DFT results

1. Pb4S2SeTe [No. 99]: HSE06 volume 29.9 Å³ per atom
2. Cd2Zn3S2Te3 [R3m], +1.6% biaxial strain in the (0001) plane: N12 volume 27.4 Å³ per atom
3. KLaHgBr6 [No. 149], at 1 GPa: HSE06 volume 36.2 Å³ per atom
4. Ba2HfZrO6 [No. 225], at 10 GPa: PET-OMat-S (machine-learned potential) volume 14.2 Å³ per atom
5. MgZnO2 [No. 123]: LDA volume 9.2 Å³ per atom
6. SnSe2 [No. 122]: PBEsol (remark: doubtful: it relaxed to a cell whose proportions differ from the given one's by over 8%) volume 30.2 Å³ per atom [observed: SnSe2 (P-3m1): volume 25.64 Å³/atom (diffraction)]
7. SnZrI6 [No. 148]: PET-OMAD-S (machine-learned potential) volume 38.4 Å³ per atom
8. BaN2 [No. 139]: HSE06 volume 18.4 Å³ per atom [observed: BaN2 (C2/c): volume 18.39 Å³/atom (295 K, diffraction)]